According to PBEsol, LuBiO2 (R-3m) (+1.5% uniaxial strain along [0001]) has an atomic volume of 17.5 Å³/atom.
Experimentally, unstrained O3SnTa (Pm-3m) has a volume of 11.68 Å³/atom (diffraction). According to PBEsol, O3SnTa (C2, no. 5) (-0.8% (100) biaxial strain) has an atomic volume of 16.5 Å³/atom.